DFT results

Hf (space group Im-3m), at 2 GPa by DFT (PBE) => V/N 21.8 Å3/atom; vs lab value: Hf (P63/mmc) at ambient pressure: volume = 22.35 Å³/atom (diffraction)
Nb2Se5 (space group Pmm2, no. 25) by MACE-MPA-0 (machine-learned potential) => V/N 27.0 Å3/atom
2H-CuGaO2 (space group P63/mmc), +1.6% biaxial strain in the (0001) plane by DFT-LDA => energy difference ΔE with respect to the unstrained lattice 4.496 meV atom⁻¹, ⟨σ∥⟩ (tension positive) 4.673 GPa
matlockite (PbFCl) (space group P4/nmm, no. 129), under 2 GPa by DFT (PBEsol) => V/N 20.0 Å3/atom; vs lab value: PbFCl (P4/nmm) at ambient pressure: volume = 20.40 Å³/atom (diffraction)